First-principles data

Experimentally, TiN (Fm-3m) has a C44 of 163 GPa (cubic), a Poisson's ratio of 0.222 (ceramic, hot isostatically pressed at 180 MPa, about 99.3% dense, vibrating discs), a longitudinal speed of sound of 9.4 km/s (Brillouin scattering), a transverse speed of sound of 5.72 km/s (Brillouin scattering) and a Debye temperature of 636 K (B1, calorimetric, computed per mole of metal atoms only, low-temperature specific heat). With r²SCAN, we obtain for δ-titanium mononitride an elastic constant C44 of 176.5 GPa, a Poisson's ratio (Hill average) of 0.226, a longitudinal speed of sound in a polycrystal of 10.21 km/s, a transverse speed of sound in a polycrystal of 6.075 km/s and an elastic Debye temperature of 944.6 K. As measured, MgTiO3 (R-3) has a bulk modulus of 161 GPa (single crystal, high-pressure single-crystal X-ray diffraction). Calculations on LiNbO3-type magnesium metatitanate with GGA-PBE yield a bulk modulus of 156 GPa. Calculations on Ti₂MnCo (No. 123) with GGA-PBE yield a magnetic moment of 0.0 μB/atom. Calculations on ordered Cd₀.₅Zn₀.₅Te (No. 160) ((0001) plane strained biaxially by -1%) with DFT-LDA yield a lowest optical phonon at the zone centre (negative if imaginary) of 33.12 cm⁻¹. Calculations on ReWS₄ (No. 187) (fixed TaWS₄ cell) with DFT-LDA yield a magnetic moment of 0.0 μB/atom. Measurements on SrHfO3 (Pm-3m) find a band gap of 6.1 eV (cubic perovskite). With GGA-PBEsol, we obtain for cubic perovskite strontium hafnate a calculated band gap of 3.6 eV. Calculations on NiGa₄ (No. 139) with WC yield a density of states within about 0.2 eV of the Fermi level of 0.416 states/eV per atom. With GGA-PBE, we obtain for Sn3Sb4 (I-43d) (at 3 GPa) a density of states within about 0.4 eV of the Fermi level of 0.582 states/eV per atom.